First-principles data

delafossite PtCoO₂, (112̄0) surface plane, t_film = 5.6 Å
functional: DFT-PBEsol
average DOS within approximately ±0.2 eV of the Fermi level: 0.708 states/eV per atom
spin polarization near EF: -31.64 %
largest atomic spin magnetic moment: 1.613 Bohr magnetons

InGa₃Se₄ (Cm, No. 8), nanosheet, 1L nanosheet
functional: rev-vdW-DF2
remark: doubtful
IP: 6.02 eV

Si (silicon), (1 1 1) surface plane, H-passivated thin film, t = 9.4 Å
functional: DFT-HSE06
calculated min. direct gap: 2.576 eV
measured: bulk Si (Fd-3m): smallest direct gap 3.4 eV (298 K, at Γ)

zinc blende SiGe (F4̄3m, No. 216)
functional: Tersoff (force field)
isotropic shear modulus μ (Hill approximation): 56.95 GPa
VRH Young's modulus: 140.1 GPa
ΔE_mix vs. Fd3̄m Si and Fd3̄m Ge: 8.959 meV per atom
ν (Hill average): 0.230
polycrystalline longitudinal sound velocity: 6.424 km s⁻¹
transverse wave speed cT in a polycrystalline solid: 3.806 km s⁻¹

hexagonal close-packed silver, (0001) surface plane, t_film = 9.4 Å
functional: SCC-DFTB (tight binding)
average DOS within approximately ±0.2 eV of the Fermi level: 0.357 states/eV per atom

ZnSiN₂ (zinc silicon nitride) (P3m1, No. 156), (112̄0) surface plane, t_film = 6.1 Å
functional: PET-MAD-S 1.6+D3(BJ) (machine-learned potential)
surface energy γ: 1.50 J/m2

TaNbCo₆ (Fm3̄m, No. 225)
functional: DFT-PBEsol
lattice parameter along the a axis: 7.171 Å

CaBi₂ (Cmcm, No. 63)
functional: DFT-r2SCAN
lattice parameter along the a axis: 4.776 Å
lattice parameter b: 17.43 Å
c-axis lattice parameter: 4.509 Å
crystal density: 8.107 g/cm^3
average distance from each atom to its closest neighbor: 3.267 Å
shortest interatomic distance d_min: 3.153 Å
measured: a = 4.696, b = 17.081, c = 4.611 Å (orthorhombic ZrSi2 type, 300 K, powder XRD, on the paper's own axes)